{"formula": "WN (tungsten mononitride)", "sg": "P6₃mc", "case": "(101̄0) face, d_slab = 10.0 Å", "xc": "GGA-PBE", "WF [eV]": 4.95, "measured": "WN (phase not stated): work function 5 eV"}
{"formula": "Sr₂HfSnO₆", "sg": "C2/m", "case": "substitutional aluminum impurity at the tin site (Al_{Sn}), 1-in-4 replacement", "xc": "GGA-PBEsol", "substitution energy E_sub [eV]": -1.17}
{"formula": "thortveitite (Sc2Si2O7)", "sg": "C2/m", "case": "(110) surface, 5.1 Å film", "xc": "DFT-LDA", "calculated minimum vertical band gap [eV]": 3.611}
{"formula": "Cs₂K₂Ag₂SbBi", "sg": "Pm", "xc": "HSE", "remark": "doubtful: it includes the strain energy of another functional's geometry", "E_mix (ref. K₄Ag₂SbBi and Cs₄Ag₂SbBi, both Amm2) [meV per atom]": 16.85}
{"formula": "Si₅C₃Ge₂(100) surface", "sg": "C2", "case": "d_slab = 15.3 Å", "xc": "HSE", "electron affinity [eV]": 4.09}
{"formula": "Cs₂O (cesium monoxide)", "sg": "R3̄m", "case": "(112̄0) face, d_slab = 4.3 Å", "xc": "AM05", "valence band maximum below the vacuum level [eV]": 1.48}
{"formula": "Fe6PtNi", "sg": "P-6m2", "xc": "DFT-LDA", "magnetization M [μ_B/atom]": 2.11}
{"formula": "Cu2InAlO4", "sg": "P-3m1", "case": "neutral O vacancy (next to 1 Cu), 32-atom cell, from the pure elements", "xc": "GGA-PBE", "remark": "doubtful: it includes the strain energy of another functional's geometry", "formation energy [eV]": 3.13}
{"formula": "C15 ScAl₂", "case": "substitutional magnesium impurity at the scandium site (Mg_{Sc}), 1-in-8 replacement", "xc": "GGA-PBE", "remark": "doubtful: it includes the strain energy of another functional's geometry", "substitution energy E_sub [eV]": 1.31}
{"formula": "BaFe₂Al₉", "sg": "P6/mmm", "xc": "GGA-PBEsol", "remark": "doubtful", "density of electronic states g(E) within roughly 0.4 eV on either side of the Fermi level [states/eV per atom]": 0.524}
{"formula": "AgIn(112̄0) surface", "sg": "P3m1", "case": "d_slab = 4.9 Å", "xc": "optB88-vdW", "WF [eV]": 4.27}
{"formula": "Mg₆SbPAs₂", "sg": "Fmm2", "xc": "GGA-PBE", "calculated bandgap [eV]": 0.98}
{"formula": "Co₆Cu(112̄0) surface", "sg": "R3̄m", "case": "d_slab = 6.1 Å", "xc": "EAM (force field)", "surface energy σ [J/m²]": 2.19}
{"formula": "VCoSi", "sg": "Pnma", "case": "(100) surface, 8.9 Å film", "xc": "GGA-PBEsol", "density of electronic states g(E) within roughly 0.2 eV on either side of the Fermi level [states/eV per atom]": 0.810}
{"formula": "PbAl₂SnO₆", "sg": "R3", "xc": "DFT-LDA", "CBM effective mass [m0]": 0.55}
{"formula": "hexagonal niobium disilicide(0001) surface", "case": "d_slab = 6.6 Å", "xc": "RPBE", "calculated bandgap [eV]": 0.00, "measured": "bulk NbSi2 (P6222): band gap 0 eV (a metal, no gap)"}
{"formula": "NbC", "sg": "F-43m", "xc": "GGA-PBEsol", "volume per atom [A^3/atom]": 13.8, "measured": "NbC (Fm-3m): volume 11.16 Å³/atom (diffraction)"}
{"formula": "Mg₅Se₂Te₃(100) surface", "sg": "C2/m", "case": "d_slab = 18.3 Å", "xc": "r²SCAN", "mean distance to the closest neighbouring atom [Å]": 2.738, "film thickness measured between the outermost atomic centers [Å]": 17.73, "closest atom–atom distance [Å]": 2.534}
{"formula": "Ta₂NbN₃", "sg": "P6̄", "xc": "GGA-PBEsol", "density of electronic states g(E) within roughly 0.4 eV on either side of the Fermi level [states/eV per atom]": 0.126}
{"formula": "NaMnO₂ (sodium manganese(III) oxide)", "sg": "P2/c", "case": "substitutional magnesium impurity at the sodium site (Mg_{Na}), 1-in-8 replacement", "xc": "GGA-PBE", "calculated E_gap (HOMO-LUMO) [eV]": 0.000}
{"formula": "Ga₈Se₅S₃", "sg": "Cm", "case": "neutral sulfur self-interstitial (Sᵢ), 32-atom supercell, elemental reference states", "xc": "DFT-LDA", "remark": "doubtful: it includes the strain energy of another functional's geometry", "formation energy [eV]": 0.10}
{"formula": "Ni₃In₂Bi₂(001) surface", "sg": "C2/m", "case": "d_slab = 15.4 Å", "xc": "GGA-PBEsol", "WF [eV]": 4.25}
{"formula": "TiSi3O8", "sg": "P-4", "xc": "GGA-PBEsol", "volume per atom [A^3/atom]": 17.4}
{"formula": "awaruite (FeNi₃)", "case": "(111) face, d_slab = 6.0 Å", "xc": "GGA-PBEsol", "remark": "doubtful", "spin polarization near the Fermi level [%]": -54.43}